First-principles data

* tungsten trioxide (WO$_{3}$) (P6mm): r2SCAN+U volume 15.2 A^3/atom; vs experiment: WO3 (P21/c): volume = 13.22 Å³/atom (diffraction)
* Ru3Ga (Pmma): DFT-LDA total magnetic moment per atom 0.00 Bohr magnetons per atom
* PbH$_{6}$C$_{2}$P$_{2}$O$_{6}$ (P6$_{3}$): r2SCAN+rVV10 ρ$_{calc}$ 3.05 g/cm^3, energy above the lowest-energy combination of other phases 196 meV per atom, cohesive energy E$_{c}$ 4.43 eV atom⁻¹
* zinc antimony nitride (Zn$_{2}$SbN$_{3}$) (Imm2): HSE calculated E$_{gap}$ 0.98 eV; vs experiment: Zn2SbN3 (alloy, P63mc): band gap = 1.55 eV (film, 4.25 K, near-band-edge photoluminescence)
* Ba2ZnWO6 (Fm-3m): r²SCAN volume 13.4 A^3/atom; vs experiment: volume = 13.37 Å³/atom (diffraction)
* FePdP (P-62m): r²SCAN ρ$_{calc}$ 8.39 g/cm^3, energy above the lowest-energy combination of other phases 50 meV per atom, cohesive energy E$_{c}$ 4.44 eV atom⁻¹, total density of states (TDOS) at E$_{F}$ 0.47 per eV per atom
* magnesite (MgCO3) (R-3c): G0W0@r2SCAN lowest direct QP gap from one-shot GW starting from r2SCAN 9.59 eV, energy difference between the lowest direct and fundamental quasiparticle gaps (G₀W₀, r²SCAN starting point) 0.45 eV
* (130) Ba$_{2}$NbSi$_{2}$ surface (Ibam): r2SCAN+rVV10 specific surface energy 0.63 J/m2